PBE predicts that NbMoSSe3 [#156] ([1-100] axis strained uniaxially by -1%) has a density of states within about 0.2 eV of the Fermi energy of 0.455 states/eV per atom.

rigid-ion Morse (force field) predicts that Mg2ZnO3 [#139] (-0.75% isotropic strain within the (001) plane) has a strain energy E_s of 1.130 meV per atom and an avg. in-plane stress (+ = tension) of -2.624 GPa.

PBE gives TiO2 [#180] a unit-cell parameter a of 5.756 Å, a cell length c of 6.324 Å, a theoretical density of 2.192 g/cm³, an avg. NN distance r_NN of 1.822 Å, a d_min(O–first shell) of 1.822 Å and a first-shell O bond distance (max.) of 1.822 Å. Experimentally, TiO2 (rutile, P42/mnm) has a density of 4.23 g/cm³ (from specific gravity).

PBEsol gives CoNiCu [#5] a magnetization M of 0.72 Bohr magnetons per atom.

PBE gives YIn2GaN4 [I4/mmm] (remark: doubtful: the gap is so narrow that the bands may be crossed or inverted) a theoretical minimum direct energy gap of 0.518 eV.

PBEsol gives Al4PAs2Sb [#25] a direction-averaged hole mass m_h (harmonic mean) of 0.345 m_0, a G_Hill of 37.59 GPa and a polycrystalline Young's modulus (Hill) of 95.59 GPa.

LDA gives ZnO [#129] (remark: doubtful: it relaxed to a cell whose proportions differ from the given one's by over 8%) an E_f of -1.27 eV atom⁻¹. When ZnO (zincite, P63mc) is measured, the formation enthalpy is -348.3 kJ/mol (298 K).

HSE06@PBE predicts that NaMgAs [P4/nmm] has a theoretical minimum direct energy gap of 1.745 eV.

PBEsol predicts that AlB2-type TaB2 [#191] has a density of states within about 0.2 eV of the Fermi energy of 0.328 states/eV per atom, a ⟨v_F⟩ of 8.869 10⁵ m/s, a G_Hill of 215.8 GPa, a polycrystalline Young's modulus (Hill) of 528.4 GPa, a C11 of 628.6 GPa and a C12 of 149.1 GPa. In experiments on it, the shear modulus is 228 GPa (powder) and the Young's modulus is 550 GPa.

HSE06@PBE gives YAl4BN6 [P3m1] a theoretical bandgap energy of 3.84 eV.

GFN1-xTB (tight binding) gives beta-Si3N4 (+2% equibiaxial strain in (10-10), other strain components zero) a m_e* of 1.33 m_0. In the lab, Si3N4 (amorphous) shows an electron mass of 0.5 m_e (film, approximate value).

r2SCAN predicts that rock-salt RbF [Fm-3m] has a polycrystalline P-wave velocity of 3.588 km/s, a polycrystalline transverse sound velocity of 1.878 km/s and a θ_D^el of 222.8 K. Experiment gives RbF (Fm-3m) a longitudinal speed of sound of 3.42 km/s (rock salt, polycrystal), a transverse speed of sound of 1.828 km/s (rock salt, 295 K, Hill average of single-crystal constants, ultrasonic pulse) and a Debye temperature of 228 K.

SevenNet-l3i5 (machine-learned potential) gives LaAs3O9 [#20] a volume per atom of 16.2 Å^3/atom.

WC gives SnSiGe2 [P3m1] (-0.8% biaxial strain in the (0001) plane) a theoretical bandgap energy of 0.00 eV.

MS2 gives Sr2IrO4 [#139] (remark: doubtful: it includes the strain energy of another functional's geometry) an E_f of -2.06 eV atom⁻¹.

PBEsol predicts that AgInCuSn [#6] (-2.4% isotropic strain within the (001) plane) (remark: doubtful) has an ε_zz (z normal to the (001) plane) of 4.129 %.

PET-OMAD-S (machine-learned potential) gives Na2TaNbO6 [#83] (+2% isotropic strain within the (001) plane) a volume per atom of 12.3 Å^3/atom.

PBEsol gives BaCa3O4 [#12] (-1.5% isotropic strain within the (010) plane) a first-shell Ba bond distance (max.) of 2.632 Å and an ε_zz (z normal to the (010) plane) of 1.010 %.

PBEsol gives HfSi2 [#70] a density of states within about 0.2 eV of the Fermi energy of 0.299 states/eV per atom.

PBEsol predicts that Hf2P2S [P-3m1] has an E_f of -0.88 eV atom⁻¹.

r2SCAN+rVV10 predicts that WAs2 [#12] (fixed NbAs2 cell) has a density of states within about 0.2 eV of the Fermi energy of 0.430 states/eV per atom.

PBEsol gives Mo2Si5C7 [#160] (+2% isotropic strain within the (0001) plane) a theoretical bandgap energy of 0.00 eV.

LDA predicts that In2Al2PAs3 [R3m] has a m_e* of 0.06 m_0.

PBE predicts that CdMnS2 [#164] (remark: not the ground state) has a C44 of 12.35 GPa, a max. atomic spin moment m_s of 4.314 μ_B, a Poisson's ratio (Voigt–Reuss–Hill average) of 0.373, a polycrystalline P-wave velocity of 4.575 km/s, a polycrystalline transverse sound velocity of 2.055 km/s and a θ_D^el of 257.2 K.